Calculated properties

orthorhombic O2 Pb1 S1 Ti1 [Amm2, no. 38], external pressure of 4 GPa by PBE → d_max from Ti to its first coordination shell 1.793 Å, volumetric strain -4.766 %
orthorhombic Ge1 O6 Si2 [C222, no. 21], -2% uniaxial strain parallel to [001] by PET-OMat-S (machine-learned potential) → atomic volume 14.8 Å3/atom
WMoS2Te2 [P-6m2] by LDA (remark: without LO-TO splitting) → top zone-centre optical mode 438 cm^-1
orthorhombic Al1 B4 In1 Mn4 [Cmmm, no. 65], spin-restricted by AM05 → electronic density of states near the Fermi level (within about 0.4 eV) 0.712 states/eV per atom
ferroelectric NaNO2 by PBE → computed min. direct gap 2.620 eV; vs measured: optical gap 3.22 eV (77 K, optical absorption onset)
Al3N2P [P3m1], on the lattice of Ga3N2P by LAK → electronic density of states near the Fermi level (within about 0.4 eV) 0.030 states/eV per atom
hexagonal Lu [P63/mmc, no. 194] by PBE → electronic density of states near the Fermi level (within about 0.2 eV) 1.716 states/eV per atom, Fermi velocity averaged over the Fermi surface 2.928 10⁵ m/s
MoSe2, sheet, -1% biaxial strain in its plane by r2SCAN+rVV10 → EA 3.79 eV
InScO3 [P63/mmc] by PBEsol → electron effective mass 0.29 m_0
MgSnGe2Sb4 [Cm], +1.5% uniaxial strain along [010] by LDA → electronic density of states near the Fermi level (within about 0.2 eV) 0.402 states/eV per atom, uniaxial normal stress (compression negative) 1.545 GPa
monoclinic Ir1 Pt1 [C2/m, no. 12], external pressure of 6 GPa by CHGNet 0.3.0 (machine-learned potential) → atomic volume 14.8 Å3/atom
rhombohedral Bi1 Mn3 O8 [R-3m, no. 166] by PBEsol → magnetization M 0.67 μB per atom
trigonal Te [P3221, no. 154], +3.6% uniaxial strain parallel to [0001] by r2SCAN+rVV10 (remark: doubtful: so small a gap may close between the k-points) → computed energy band gap 0.03 eV; vs measured: unstrained Te (P3121): band gap 0.33 eV (0 K)
tetragonal Ge1 Si1 W1 [I4mm, no. 107], under biaxial strain of -1% in the (001) plane by PBEsol → lattice parameter a 3.220 Å, length of lattice vector c 8.035 Å, ρ 11.34 g/cm³, nearest-neighbor distance averaged over all atoms 2.619 Å, shortest bond length from W to its first coordination sphere 2.610 Å, d_max from W to its first coordination shell 2.742 Å
hexagonal Co5 Ge3 Pd2 Si1 [P-6m2, no. 187], external pressure of 6 GPa by PBEsol → lattice parameter a 3.982 Å, length of lattice vector c 10.02 Å, ρ 9.088 g/cm³, nearest-neighbor distance averaged over all atoms 2.325 Å, average of the 11 shortest interatomic distances from the Pd site 2.537 Å
monoclinic Se8 Si1 Ti3 [C2/m, no. 12] by LDA → electronic density of states near the Fermi level (within about 0.4 eV) 0.373 states/eV per atom